DFT results

PET-OMat-S+D3(BJ) (machine-learned potential) gives half-Heusler TiPdGe (at 10 GPa) a mean atomic volume of 16.1 Å³/atom. In experiments on TiPdGe (P-62m) at ambient pressure, the volume is 15.52 Å³/atom (293 K, diffraction).

GGA-PBE predicts that face-centered cubic Pd has a mean atomic volume of 15.4 Å³/atom. Experimentally, it has a volume of 14.75 Å³/atom (diffraction).

GGA-PBE gives tetragonal NbCo₂Ga in P4/mmm a mean atomic volume of 13.1 Å³/atom. In the lab, NbCo2Ga (Fm-3m) shows a volume of 13.17 Å³/atom (diffraction).

vdW-DF2 predicts that cubic Mo in Im3̄m has a mean atomic volume of 16.8 Å³/atom. Measurements on Mo (Im-3m) find a volume of 15.59 Å³/atom (diffraction).

r²SCAN predicts that orthorhombic Ta₃TiC₄ in Cmmm has a mean atomic volume of 10.9 Å³/atom.

LAK predicts that trigonal ScAlN₂ in P3m1 (-1.5% biaxial strain parallel to (0001)) has a mean atomic volume of 12.4 Å³/atom.

MACE-MPA-0 (machine-learned potential) gives chalcopyrite-type LiPN₂ (+2% [100] uniaxial strain) a mean atomic volume of 9.6 Å³/atom. Experiment gives unstrained LiPN2 (I-42d) a volume of 9.31 Å³/atom (diffraction).

GGA-PBEsol predicts that tetragonal ZrTiC₂ in P4/nmm (2/2 SL) has a mean atomic volume of 11.4 Å³/atom.

GGA-PBEsol predicts that GeSi3 in P3m1 (-1% biaxial strain in the (0001) plane) has a mean atomic volume of 20.2 Å³/atom.

GGA-PBEsol predicts that wurtzite ZnSe in P63mc (at 0.5 GPa) has a mean atomic volume of 22.3 Å³/atom. Experiment gives ZnSe (P63mc) at ambient pressure a volume of 22.39 Å³/atom (diffraction).

GGA-PBEsol gives Nb2CSn MAX phase in P63/mmc a mean atomic volume of 15.6 Å³/atom.

r²SCAN gives cubic Ir₂B in Fm3̄m a mean atomic volume of 12.4 Å³/atom.